DFT results

* K₂Mn(SO₄)₂·2H₂O [P1̄]: PBE+D3 (remark: D3 may have made this false; in its own antiferromagnetic order) magnetic moment 0.00 μB/atom
* cubic Y₂O₃: DFT-PBE volume 15.1 Å³/atom [experiment: volume 14.87 Å³/atom (diffraction)]
* Eu₂ZnGe₂OS₆ [P4̄2₁m]: optB88-vdW spin moment of Eu 6.70 μB
* orthorhombic SiSe₂, after r2SCAN+rVV10 structural relaxation: DD-r2SCANH with spin-orbit coupling computed least direct gap 3.52 eV